{"compound": "Ca4PBiCl2", "space_group": "P2/m, #10", "method": "r2SCAN+D3(BJ)-ATM", "mean atomic volume [Å³ per atom]": 27.7}
{"compound": "Mo5W2Zr", "space_group": "I4/mmm, #139", "method": "PET-OMat-S (machine-learned potential)", "mean atomic volume [Å³ per atom]": 16.5}
{"compound": "Rh3Y2LaC6", "space_group": "C2, #5", "method": "PBEsol", "remark": "doubtful: it relaxed to a cell whose proportions differ from the given one's by over 8%", "mean atomic volume [Å³ per atom]": 13.5}
{"compound": "PtLaSb", "space_group": "I41md, #109", "method": "r2SCAN", "mean atomic volume [Å³ per atom]": 25.9}
{"compound": "Hg5Cu", "space_group": "P4/mmm", "method": "PET-OMAD-S (machine-learned potential)", "mean atomic volume [Å³ per atom]": 20.5}
{"compound": "InBSb2", "space_group": "P-4m2, #115", "system": "+2% uniaxial deformation along [100]", "method": "PBEsol", "mean atomic volume [Å³ per atom]": 25.4}
{"compound": "RuLuRbH6", "space_group": "F-43m, #216", "method": "r2SCAN", "mean atomic volume [Å³ per atom]": 11.2}
{"compound": "In2GaAlP4", "space_group": "P3m1", "system": "at 4 GPa", "method": "PBEsol+SOC", "mean atomic volume [Å³ per atom]": 21.7}
{"compound": "CaMg3La2", "space_group": "P4/mmm", "method": "PET-OMat-S (machine-learned potential)", "mean atomic volume [Å³ per atom]": 31.3}
{"compound": "CdHg3Te4", "space_group": "I-42m", "system": "at 3 GPa", "method": "CHGNet 0.3.0 (machine-learned potential)", "mean atomic volume [Å³ per atom]": 34.4}
{"compound": "Sn2Zn2CaBa", "space_group": "P-3m1, #164", "method": "r2SCAN", "mean atomic volume [Å³ per atom]": 27.9}
{"compound": "W4TaAl", "space_group": "Cmmm, #65", "method": "PBEsol", "mean atomic volume [Å³ per atom]": 15.9}
{"compound": "delafossite silver aluminium oxide", "space_group": "R-3m, #166", "system": "(10-10) in-plane biaxial strain of +0.8%", "method": "r2SCAN+D4", "mean atomic volume [Å³ per atom]": 11.0, "expt.": "unstrained AgAlO2 (P63/mmc): volume 11.09 Å³/atom (diffraction)"}
{"compound": "Ga2NP", "space_group": "Pmn21", "method": "PBEsol", "mean atomic volume [Å³ per atom]": 15.3}
{"compound": "titanium nitride bromide", "space_group": "R-3m, #166", "method": "rVV10", "mean atomic volume [Å³ per atom]": 16.6, "expt.": "TiNBr (Pmmn): volume 18.26 Å³/atom (diffraction)"}
{"compound": "AlGaSTeSe", "space_group": "P1, #1", "method": "r2SCAN", "mean atomic volume [Å³ per atom]": 26.8}
{"compound": "SnSi3", "space_group": "Pmmn, #59", "system": "(010) in-plane biaxial strain of -0.75%", "method": "OFR2", "mean atomic volume [Å³ per atom]": 22.9}
{"compound": "BaSbAs", "space_group": "Amm2", "system": "at 1.5 GPa", "method": "HSE06", "mean atomic volume [Å³ per atom]": 31.4}
{"compound": "Ti2NiSi2", "space_group": "P4/mbm", "method": "HSE06", "mean atomic volume [Å³ per atom]": 13.6}
{"compound": "AgPd2As", "space_group": "Fm-3m, #225", "method": "HISS", "mean atomic volume [Å³ per atom]": 15.7}
{"compound": "Ti6Ga2BC", "space_group": "C2/m", "method": "r2SCAN", "mean atomic volume [Å³ per atom]": 14.4}
{"compound": "tetragonal platinous sulfide", "system": "(110) in-plane biaxial strain of -1.6%", "method": "PBEsol", "mean atomic volume [Å³ per atom]": 18.3, "expt.": "unstrained PtS (P42/mmc): volume 18.36 Å³/atom (diffraction)"}
{"compound": "MoGeO2", "space_group": "C2/m, #12", "system": "(010) in-plane biaxial strain of -2%", "method": "LDA", "mean atomic volume [Å³ per atom]": 11.1}
{"compound": "Ga2Al3P3Bi2", "space_group": "Imm2, #44", "method": "PBEsol", "mean atomic volume [Å³ per atom]": 24.2}